* tetragonal SrPbHfTiO6 (space group I-4): GGA-PBEsol (remark: doubtful: it includes the strain energy of another functional's geometry) energy of mixing from Sr2HfTiO6 and Pb2HfTiO6 in the I4/m structure -1.709 meV/atom
* TaWS4 (space group P-6m2), Cl substituting for S (next to 3 Ta), 25% Cl: PBE+D3(BJ) (remark: doubtful: the average over energy may be far from the value at the Fermi level itself, and can even change the other way) density of states within about 0.4 eV of the Fermi level 0.025 states/eV per atom
* orthorhombic Si2CN4 (space group Aea2): non-SCC DFTB (tight binding) volume 11.8 Å³ per atom
* hexagonal TiSiC2 (space group P6_3mc): GGA-PBE (remark: without LO-TO splitting) top optical phonon 784 cm⁻¹
* hexagonal MoN (molybdenum mononitride) (space group P6_3/mmc), (10-10) surface plane, 9.8 Å film: GGA-PBEsol mean distance to the nearest neighbour 2.110 Å, distance between the film's outermost nuclei 8.726 Å, shortest distance between two atoms 2.079 Å
* (010)-oriented orthorhombic ordered Hf0.5Ti0.5Ge surface (space group Amm2), 3.8 Å film: DFT-LDA (remark: doubtful: it includes the strain energy of another functional's geometry) surface energy 2.05 J/m²
* tetragonal BaSrRuSnO6 (space group I-4): DFT-LDA net moment 0.20 μB per atom
* trigonal SrBi2O6 (space group P-31m): GGA-PBEsol volume 16.0 Å³ per atom [measured: volume = 15.77 Å³/atom (diffraction)]